DFT results

When orthorhombic Cd₄PbS₃Se₂ (Imm2) is calculated with MGGAC, the theoretical band-gap energy is 2.23 eV.

When trigonal Ru₃As₂ (P-3m1) is calculated with HSE06 hybrid DFT, the theoretical band-gap energy is 0.00 eV.

When tetragonal GeS₂ (I-42d) (+3% biaxial strain in the (001) plane) is calculated with HSE06 hybrid DFT, the theoretical band-gap energy is 3.83 eV. Measurements on unstrained GeS2 (amorphous) find an optical gap of 3.2 eV (298 K, approximate).

We ran DFT (PBEsol) on monoclinic NiW₃B₄ (Cm) (+3.6% shear strain between [100] and [010]) and found that its theoretical band-gap energy is 0.00 eV.

When monoclinic Ti₂SiGe₃ (Cm) is calculated with HSE06 hybrid DFT, the theoretical band-gap energy is 0.00 eV.

We ran HSE12 on monoclinic GaAl₃N₄ (C2/m) (-3% biaxial strain in the (001) plane) and found that its theoretical band-gap energy is 4.99 eV. When Al0.75Ga0.25N (alloy, wurtzite, P63mc) is measured, the band gap is 5.25 eV (film, 300 K, deep-UV photoluminescence).

We ran N12-SX on rhombohedral GaS (R-3m) and found that its theoretical band-gap energy is 2.64 eV. In experiments on GaS (3-layer polytype, R-3m), the band gap is 2.55 eV (film, room-temperature photoluminescence).

We ran r²SCAN+D3(BJ) on monoclinic BiSb₃Se₆ (Pm) and found that its theoretical band-gap energy is 0.32 eV.

We ran DFT (PBEsol) on trigonal Ga₂AlAs₃ (P3m1) and found that its theoretical band-gap energy is 0.62 eV.

When rhombohedral CdBe₃Te₄ (R3m) is calculated with revM06, the theoretical band-gap energy is 3.37 eV.

We ran HSE06 hybrid DFT on tetragonal MgSrZnN₂ (I4mm) and found that its theoretical band-gap energy is 0.83 eV.

We ran HSE06 hybrid DFT on In2BP3 (I-4m2) (-3.6% biaxial strain in the (001) plane) and found that its theoretical band-gap energy is 0.89 eV.

We ran HSE06 hybrid DFT on cubic MgSc₂Au (Fm-3m) and found that its theoretical band-gap energy is 0.00 eV.

We ran DFT (PBEsol) on Zr2CAs (R3m) and found that its theoretical band-gap energy is 0.00 eV.

We ran HSEsol on orthorhombic ScNbO₄ (Cmc2₁) (+0.8% biaxial strain in the (001) plane) and found that its theoretical band-gap energy is 4.44 eV. In experiments on ScNbO4 (P2/c), the optical gap is 4.8 eV (from a fit with excitons, not a Tauc plot, at room temperature, by diffuse reflectance, on a powder).

We ran HSE06 hybrid DFT on zircon-type YVO₄ and found that its theoretical band-gap energy is 4.59 eV. As measured, YVO4 (I41/amd) has a band gap of 3.5 eV (host of activated phosphor).

When LiFeF4 (Cmmm) is calculated with r²SCANh, the theoretical band-gap energy is 3.72 eV.

When trigonal TaNb₂N₃ (P31m) is calculated with HSE06 hybrid DFT, the theoretical band-gap energy is 0.00 eV.

When AuCN (P6mm) is calculated with r²SCAN+D3(BJ), the theoretical band-gap energy is 1.12 eV.

We ran SOGGA on tetragonal Li₂MgHgSb₂ (P-4m2) and found that its theoretical band-gap energy is 0.18 eV.

When monoclinic PtAl₇ (C2/m) is calculated with r2SCAN meta-GGA, the theoretical band-gap energy is 0.00 eV.

When Ti3InSi2 (P4/mmm) is calculated with DFT-LDA, the theoretical band-gap energy is 0.00 eV.

We ran optB88-vdW on cubic LiGaGe (F-43m) and found that its theoretical band-gap energy is 0.00 eV.

We ran TPSSh on chalcostibite CuSbS₂ (+3.6% uniaxial strain along [100]) and found that its theoretical band-gap energy is 1.45 eV. Experimentally, CuSbS2 (Pnma) has a band gap of 1.5 eV (direct, p-type).